compound, symmetry, system, functional, remark, magnetic moment [μ_B/atom], lab value
Ni4Zn, R-3m, "-2.4% strain along [0001], no Poisson relaxation", PBE, doubtful, 0.3, -
Bi2FeScO6, P4/mmm, -, HSE06, -, 0.3, -
Ti3Fe2Si3, P63/mcm, -, PBE, -, 0.0, -
MnAl2Te4, Fmm2, -0.8% biaxial strain in the (001) plane, AM05+U, -, 0.0, -
WVO4, Cmmm, "+1% biaxial strain in the (010) plane, other dimensions held", PBE, -, 0.4, -
GdPt4P6, C2/c, -, PBE+U, -, 0.7, -
vanadium(IV) selenide (VSe2), -, 2D form, PBEsol, -, 0.3, -
CaCu5-type LaCo5, -, -, LDA, -, 1.2, saturation moment per atom = 1.21 μB
CoPtPdZn, Pmm2, -2% biaxial strain in the (100) plane, PBEsol, -, 0.6, -
CaCo2As2, I4/mmm, -, LDA, -, 0.2, -
ordered CoGe0.4Si0.6, C2/m, ε_biax = +1.5% in the (001) plane, PBEsol, -, 0.2, -
Mn2SSe, P4mm, -, rev-vdW-DF2, doubtful, 0.7, -
ScMnCo, Imma, -, BLYP, not the ground state, 0.4, -
HfFe2, Fd-3m, -, r2SCAN, -, 1.2, "saturation moment per atom = 1.12 μB (4.2 K, saturation magnetization)"
CaCr2Ga2O7, C2/c, -, PBE+U, -, 0.5, -
Hf3VCN3, Amm2, ferromagnetic (001) sheets with alternating magnetization, optB88-vdW, -, 0.0, -
zinc chromite (ZnCr2O4), I41/amd, ε_biax = +2.25% in the (001) plane, TASK, -, 0.0, -
praseodymium oxide chloride (PrOCl), P4/nmm, -, PBEsol, -, 0.7, -
spinel nickel orthogermanate, -, ferromagnetic (001) sheets with alternating magnetization, PBEsol, -, 0.0, -
Gd4Pd4Ge3, C2/c, -, PBE+U, -, 2.7, -
Cr3CoS4Br4, -, "sheet, +1.2% uniaxial strain along a shortest lattice vector", PBEsol, -, 0.8, -
Rb3CrV2O8, P-3m1, -, PBE+U, -, 0.0, -
Na4FeO3, Cc, FM spin arrangement, mBJ, -, 0.5, -
KMnW2O8, P-1, -, r2SCAN, -, 0.0, -